DFT results

LDA predicts that trigonal Al5InN6 [P-3m1] has a mean atomic volume of 8.7 Å³/atom. MACE-MPA-0+D3(BJ) (machine-learned potential) gives chalcopyrite CuGaSe2 [I-42d] (+1.5% biaxial strain in the (001) plane) a mean atomic volume of 22.0 Å³/atom. Experimentally, unstrained CuGaSe2 (I-42d) has a volume of 21.76 Å³/atom (293 K, diffraction). PBEsol gives tetragonal Ba3Mo2O7 [I4/mmm] a mean atomic volume of 14.3 Å³/atom. r2SCAN predicts that hexagonal TaNb4N5 [P-6m2] (+1% uniaxial strain along [11-20]) has a mean atomic volume of 10.9 Å³/atom. PBE predicts that K3Re2OBr10 [I4/mmm] has a mean atomic volume of 32.6 Å³/atom. PBE predicts that W2HfCN2 [I4/mmm] has a mean atomic volume of 11.0 Å³/atom. PBE gives Na6CS [P-6m2] a mean atomic volume of 22.0 Å³/atom. r2SCAN+SOC predicts that HfW2N3 [I4/mmm] has a mean atomic volume of 10.9 Å³/atom. MACE-MPA-0 (machine-learned potential) predicts that Ti2W2CoCu3 [I4mm] has a mean atomic volume of 13.9 Å³/atom. PET-MAD-S 1.6 (machine-learned potential) predicts that trigonal HfRu2N3 [P-3m1] has a mean atomic volume of 10.2 Å³/atom. PET-OMAD-S (machine-learned potential) gives zinc-blende SiGe (+2% uniaxial strain along [111]) a mean atomic volume of 21.5 Å³/atom. Stillinger-Weber (force field) gives monoclinic Cd4SSe2Te [Cm] (-2% uniaxial strain along [010]) a mean atomic volume of 28.1 Å³/atom. AM05 gives rhombohedral SrLa [R-3m] a mean atomic volume of 42.1 Å³/atom. PBEsol predicts that orthorhombic HfZrTi2O8 [C222] (+2.4% uniaxial strain along [001]) has a mean atomic volume of 12.7 Å³/atom. PET-OMat-S (machine-learned potential) predicts that orthorhombic HfNb3CN3 [Amm2] has a mean atomic volume of 11.4 Å³/atom. PBEsol predicts that NaSr2SiI [P4mm] (-2% uniaxial strain along [001]) has a mean atomic volume of 41.2 Å³/atom. PBE+D3 gives hexagonal La2AgCuSi2 [P-6m2] a mean atomic volume of 22.2 Å³/atom. MACE-MPA-0 (machine-learned potential) gives hexagonal CsBa2 [P6_3/mmc] a mean atomic volume of 79.9 Å³/atom. PBEsol predicts that AgCu3O2 [R-3m] has a mean atomic volume of 13.8 Å³/atom. PET-OMat-S (machine-learned potential) gives ScAlN2 [R-3m] (+2% uniaxial strain along [11-20]) a mean atomic volume of 10.1 Å³/atom. vdW-DF-cx gives monoclinic ZrPtS4 [P2/m] a mean atomic volume of 19.6 Å³/atom. PBEsol predicts that monoclinic ScInN2 [Pm] has a mean atomic volume of 11.9 Å³/atom. GFN1-xTB (tight binding) gives Ga4P3As [I-42m] a mean atomic volume of 22.8 Å³/atom. SevenNet-l3i5 (machine-learned potential) predicts that orthorhombic CoNi3Si8 [Imma] has a mean atomic volume of 13.2 Å³/atom. r2SCAN+rVV10 gives orthorhombic PbSiO3 [Cmcm] a mean atomic volume of 11.0 Å³/atom. In experiments on PbSiO3 (P2/c), the volume is 14.93 Å³/atom (diffraction). PBEsol gives Cu2ZnSnS4 [I-42m] a mean atomic volume of 19.4 Å³/atom. Experiment gives Cu2ZnSnS4 (I-4) a volume of 20.02 Å³/atom (293 K, diffraction). PBEsol predicts that monoclinic TiTaVSi6 [P2] has a mean atomic volume of 13.6 Å³/atom. LDA gives tetragonal BaCaTi2O6 [P4/mmm] a mean atomic volume of 11.7 Å³/atom. PBEsol+D3(BJ) predicts that tetragonal InAlN2 [I-42d] (+2.4% biaxial strain in the (001) plane) has a mean atomic volume of 12.7 Å³/atom. PET-OMat-S (machine-learned potential) gives trigonal Sc2YN3 [P-3m1] (-1% biaxial strain in the (0001) plane) a mean atomic volume of 12.4 Å³/atom. SevenNet-l3i5 (machine-learned potential) predicts that rhombohedral BiMnO3 [R3c] has a mean atomic volume of 12.8 Å³/atom. PBEsol+D3 gives cubic Rb2AuAlF6 [Fm-3m] a mean atomic volume of 15.5 Å³/atom.